Formula	Space group	Case	Method	Remark	Result	measured
KNbCl6 (potassium hexachloroniobate(V))	F-43m	-	DFT-LDA	-	average volume per atom 27 Å³ per atom	-
ordered Sn0.25Ge0.75	P3m1	+1.5% shear strain between [1-100] and [11-20]	GFN1-xTB (tight binding)	-	elastic strain energy 0.402 meV atom⁻¹; shear stress τ 0.321 GPa	-
OSSn	P2_13	+3% uniaxial strain along [110]	B3LYP	doubtful: it includes the strain energy of another functional's geometry	elastic strain energy -0.181 meV atom⁻¹	-
Ba3Nb2O9Sr	P-3m1	-	GGA-PBEsol	-	average volume per atom 15 Å³ per atom	Ba3Nb2O9Sr (P63/mmc): volume = 16.33 Å³/atom (diffraction)
B4NbZr	P6/mmm	-	DFT-LDA	-	electronic density of states near the Fermi level (within about 0.2 eV) 0.224 states/eV per atom	-
Cl3CsCu2	Cmcm	-	r²SCAN	-	average volume per atom 26 Å³ per atom	volume = 26.35 Å³/atom (diffraction)
Cs2HgO2	I4/mmm	+2% biaxial strain in the (001) plane	GGA-PBE	-	lattice strain perpendicular to the (001) planes -1.195 %	-
Al3Cu4Ru3	Pm	at 2.5 GPa	revTPSS	-	electronic density of states near the Fermi level (within about 0.2 eV) 0.529 states/eV per atom	-
Al4CuRu	I422	+0.5% uniaxial strain along [110]	PW91	-	electronic density of states near the Fermi level (within about 0.2 eV) 0.512 states/eV per atom	-
GeN2V	R-3m	-	GGA-PBEsol	-	net magnetic moment μ 0.2 μ_B/atom	-
BiNb6Sb	Pm-3	-0.5% biaxial strain in the (001) plane	GGA-PBEsol	-	elastic strain energy 1.141 meV atom⁻¹; average in-plane stress (tensile positive) -1.883 GPa	-
Al4S3Se3	P2/m	-0.75% uniaxial strain along [100]	PBEsol+D3(BJ)	doubtful	electron band mass 0.29 m0	-
MgTiO3 (magnesium metatitanate)	P4mm	-	vdW-DF-C09	-	E_form -3.0 eV per atom	MgTiO3 (R-3): formation enthalpy = -1570 kJ/mol (298 K, Kubaschewski's thermochemical tables)
KSrNbPO6	F-43m	-	GGA-PBEsol	-	average volume per atom 11 Å³ per atom	-
CuPt-ordered GaP0.5As0.5	-	+1% biaxial strain in the (0001) plane	SCAN	-	computed smallest valence-to-conduction band gap at the same k-point 1.232 eV	GaP0.5As0.5 (alloy, F-43m): smallest direct gap = 2.04 eV (polycrystal, 1e+17 carriers per cm³, 300 K, electroreflectance)
ordered W0.5Mo0.5Ge0.5Si1.5	Amm2	-	GGA-PBEsol	-	average volume per atom 14 Å³ per atom	-